First-principles data

formula & space group & system & theory & remark & result & measured \\
\hline
rutile (titanium(IV) oxide) & - & -2.4% uniaxial strain along [001] & r²SCAN & doubtful & CBM effective mass 0.83 m_e & unstrained TiO2 (anatase, I41/amd): electron mass = 1 m_e (smallest effective mass, slightly oxygen-deficient) \\
RhCoAl2 & P4/mmm, no. 123 & - & r²SCAN & - & lowest zone-center optical phonon frequency (negative if imaginary) 177.2 cm^-1 & - \\
AuNiIn & P63/mmc & - & LDA (VWN) & - & mean density of states in a window of roughly ±0.2 eV centred on EF 0.439 states/eV per atom & - \\
scheelite-type strontium tungsten oxide & - & at 4 GPa & GGA-PBE & - & ΔV/V0 -5.425 % & - \\
Pt3PdSi4 & Pm & +2.4% biaxial strain in the (100) plane & LDA & - & mean density of states in a window of roughly ±0.2 eV centred on EF 0.258 states/eV per atom & - \\
Cu2In2SSe3 & C2, no. 5 & - & PET-MAD-S 1.6 (machine-learned potential) & - & lowest zone-center optical phonon frequency (negative if imaginary) 54.66 cm^-1 & - \\
Zn4SnSiO8 & F-43m, no. 216 & - & r²SCAN & - & volume per atom 11 Å^3/atom & - \\
In2GaAlO6 & Cm, no. 8 & - & MACE-MPA-0+D3(BJ) (machine-learned potential) & - & shear modulus (VRH average) 48.31 GPa; Young's modulus (Voigt–Reuss–Hill average) 125.6 GPa; Hill-averaged Poisson ratio 0.300; vL (polycrystal) 5.338 km/s; polycrystalline shear wave velocity 2.852 km/s; elastic Debye temperature θD 416.5 K & - \\
Si5GeN8 & Pm, no. 6 & +3% biaxial strain in the (001) plane & PET-OMat-S (machine-learned potential) & - & strain energy 25.02 meV/atom; half-trace of the in-plane stress tensor (compression negative) 11.75 GPa & - \\
ZrNbSiGe & Pmm2 & - & GGA-PBE & - & volume per atom 18 Å^3/atom & - \\
Ti2Nb3CN4 & Immm & -1.2% biaxial strain in the (010) plane & GGA-PBEsol & doubtful & strain energy 7.457 meV/atom & - \\
tetragonal double perovskite Sr2CdWO6 & I4/m, no. 87 & - & HSE & - & calculated energy gap 4.6 eV & - \\
Ta2NbV3N6 & P-6, no. 174 & +3% biaxial strain in the (0001) plane & GGA-PBE & doubtful: the average over energy may be far from the value at the Fermi level itself, and can even change the other way & mean density of states in a window of roughly ±0.4 eV centred on EF 0.246 states/eV per atom & - \\
ScInO3 & R3c, no. 161 & at 3 GPa & GGA-PBEsol & - & ΔV/V0 -1.660 % & - \\
AlInGa6Sb8 & F-43m, no. 216 & +2% biaxial strain in the (110) plane & GGA-PBE & - & strain energy 6.711 meV/atom; half-trace of the in-plane stress tensor (compression negative) 1.786 GPa & - \\
Cu2SSe & P3m1, no. 156 & +1.5% uniaxial strain along [0001] & LDA & - & mean density of states in a window of roughly ±0.4 eV centred on EF 0.350 states/eV per atom & - \\
GdW2BSi & Cmcm & - & PBE+U & - & volume per atom 17 Å^3/atom & - \\
LaScTa2O8 & P2 & - & GGA-PBEsol & doubtful & CBM effective mass 2.38 m_e & - \\
cubic caesium lead bromide & - & +1.2% uniaxial strain along [110] & GGA-PBE & - & crystal density 4.427 g/cm³; mean nearest-neighbour distance 3.247 angstrom; shortest Br–X distance (X in the first shell) 3.002 angstrom; longest Br bond length in the first coordination shell 3.010 angstrom; average transverse strain -0.439 % & unstrained CsPbBr3 (orthorhombic, Pnma): density = 4.86 g/cm³ \\
ZrNb2MoN4 & P2/m & - & WC & - & mean density of states in a window of roughly ±0.2 eV centred on EF 0.290 states/eV per atom & - \\
Sr2CaCr2O6 & I4/mmm, no. 139 & - & PBE+U & - & max. atomic spin moment ms 2.890 Bohr magnetons & - \\
Sn2GeSi & P-4m2, no. 115 & +1% uniaxial strain along [110] & r²SCAN & - & cell parameter a 4.312 angstrom; lattice constant c 6.035 angstrom; crystal density 5.005 g/cm³; mean nearest-neighbour distance 2.624 angstrom; shortest Si–X distance (X in the first shell) 2.617 angstrom; longest Si bond length in the first coordination shell 2.617 angstrom & - \\
TiVGe2Si2 & F222, no. 22 & on the lattice of TiTaGe2Si2 & r²SCAN & - & calculated energy gap 0.0 eV & - \\
NbW3S8 & Pmm2, no. 25 & on the lattice of NbW3Se8 & rev-vdW-DF2 & - & mean nearest-neighbour distance 2.452 angstrom; average nearest-neighbor distance at the 3-coordinate S site 2.462 angstrom & - \\
Cs3Bi7Se12 & Cm & +1% uniaxial strain along [100] & GGA-PBEsol & - & harmonic mean of the directional hole effective masses 0.318 m_e; strain energy 0.332 meV/atom; axial stress under uniaxial loading (tensile positive) 0.338 GPa & - \\
SnSi2C3 & I-4m2, no. 119 & -1.2% biaxial strain in the (001) plane & GGA-PBEsol & - & cell parameter a 3.192 angstrom; lattice constant c 13.96 angstrom; crystal density 4.926 g/cm³; mean nearest-neighbour distance 1.937 angstrom; shortest C–X distance (X in the first shell) 1.895 angstrom; longest C bond length in the first coordination shell 2.126 angstrom & - \\
Ir6Pt & R-3m, no. 166 & +1% uniaxial strain along [0001] & PET-OMat-S (machine-learned potential) & - & strain energy 2.167 meV/atom; axial stress under uniaxial loading (tensile positive) 4.742 GPa & - \\
InAlN2 & Cm, no. 8 & - & PET-OMat-S (machine-learned potential) & without LO-TO splitting & highest optical phonon frequency at Γ 730 cm^-1 & - \\
TaSiC2 & P3m1 & - & SevenNet-0 (machine-learned potential) & - & ΔHf -0.2 eV atom⁻¹ & - \\
HgPbSTe & R3m, no. 160 & - & r²SCAN & - & volume per atom 29 Å^3/atom & - \\
Ni (nickel) & - & - & r²SCAN & - & volume per atom 11 Å^3/atom & volume = 10.94 Å³/atom (293 K, diffraction) \\
Ga4TeSe2S & P3m1, no. 156 & - & PBE+D3(BJ) & without LO-TO splitting & highest optical phonon frequency at Γ 309 cm^-1 & - \\